DFT results

At the HSE06 level, Bi2O2Se (I4/mmm, No. 139) shows a theoretical smallest direct gap of 2.205 eV.
At the PBEsol level, ordered Ba0.75Ca0.25Se (P4/mmm, No. 123) (remark: without LO-TO splitting) shows a top optical phonon of 188 cm-1.
At the PBEsol level, Mg2ZnCd3Se2Te4 (C2) (remark: doubtful) shows a static permittivity of 10.
According to BEEF-vdW, SeSn (R-3m, No. 166) (cell parameters taken from GeSe) (remark: doubtful: it relaxed to a cell whose proportions differ from the given one's by over 8%) has a lowest optical phonon at the zone centre (negative if imaginary) of 43.58 cm⁻¹.
According to PET-OMAD-S+D3(BJ) (machine-learned potential), HSeTeY (Pm, No. 6) has a bulk modulus of 24 GPa.
According to HSE06, Ga2MgSe4 (P-42m, No. 111) has a theoretical band gap of 2.3 eV. Experimentally, Ga2MgSe4 (defect chalcopyrite-like, tetragonal, I-4) has a band gap of 2.96 eV (powder, 300 K, UV-Vis-NIR diffuse reflectance).
At the r2SCAN level, HfMg2O4 (C2/m, No. 12) shows a lowest optical phonon at the zone centre (negative if imaginary) of 140.8 cm⁻¹, a mean electronic relative permittivity of 3.202 and a long-wavelength refractive index (mean over directions) of 1.789.
According to r2SCAN+D3(BJ)-ATM, Cl2F4Rb2Ti (C2/m, No. 12) has a volume of 21 Å³/atom.
According to GAM, LaO6Sr2Ta (R-3, No. 148) (remark: without LO-TO splitting) has a top optical phonon of 726 cm-1.
According to r2SCAN+D3(BJ)-ATM, F3Li3MoO3 (R3, No. 146) (under 6 GPa) has a volume of 9 Å³/atom.
According to MACE-MPA-0 (machine-learned potential), In3Ir2 (P-3m1, No. 164) has an elastic constant C44 of 48.01 GPa, a Poisson's ratio (Hill average) of 0.325, a longitudinal speed of sound in a polycrystal of 3.879 km/s, a transverse speed of sound in a polycrystal of 1.977 km/s and an elastic Debye temperature of 242.8 K.
At the r2SCAN level, AgCdInS3 (Cm) shows a volume of 25 Å³/atom.
According to r2SCAN+D3(BJ)-ATM, AsBa4Cl5 (Immm, No. 71) (remark: without LO-TO splitting) has a top optical phonon of 191 cm-1.
According to PBEsol, Bi2CaGa2O7 (R32, No. 155) has a lowest optical phonon at the zone centre (negative if imaginary) of -78.79 cm⁻¹, a mean electronic relative permittivity of 4.105, a long-wavelength refractive index (mean over directions) of 2.026 and a birefringence (extraordinary less ordinary index) of -0.182.
At the PBEsol level, LaNbSe4 (I4_1/a, No. 88) shows an energy of formation of -1.1 eV/atom.
At the revTPSS level, Cs2Li2SnO4 (C2/m) shows a hole mass (harmonic mean over directions) of 1.812 m_e.
At the HSE06 level, AlBaInPt (Cm, No. 8) shows a volume of 27 Å³/atom.
At the HSE06 level, ordered Mg0.25Cd0.25Zn0.5Se0.5S0.5 (C2, No. 5) shows a theoretical smallest direct gap of 2.715 eV.
At the PBEsol level, BiIn4Sb3 (I4mm, No. 107) (under 1 GPa) shows a lowest optical phonon at the zone centre (negative if imaginary) of 33.38 cm⁻¹.
At the HSE06 level, SiTiZn2 (P4/mmm, No. 123) shows a bulk modulus of 124 GPa.
At the r2SCAN level, hexagonal OZr (uniaxial [1-100] strain of -0.8%) shows a volume of 13 Å³/atom. When unstrained OZr (Fm-3m) is measured, the volume is 12.33 Å³/atom (diffraction).
At the SevenNet-l3i5 (machine-learned potential) level, Cu2O2Sr (I4_1/amd, No. 141) shows a volume of 15 Å³/atom.
At the SOGGA level, AlIn2 (P4/mmm, No. 123) shows a density of states within about 0.2 eV of the Fermi level of 0.435 states/eV per atom, a Drude plasma energy (mean over directions) of 9.647 eV, a Drude plasma energy (in the basal plane) of 9.423 eV, a Drude plasma energy (along c) of 10.08 eV, a resistivity times mean free path, ρλ (mean over directions) of 7.461 10⁻¹⁶ Ω m² and a resistivity times mean free path, ρλ (in the basal plane) of 7.742 10⁻¹⁶ Ω m².
At the r2SCAN level, Sr3Ti2SnO9 (P-3m1) (-2.4% uniaxial strain along [11-20]) shows a lattice constant a of 5.588 Å, a lattice constant c of 6.907 Å, a density of 5.610 g/cm³, a mean distance to the nearest neighbour of 2.102 Å, a shortest distance from O to its first shell of neighbours of 1.924 Å and a longest distance from O to its first shell of neighbours of 2.038 Å.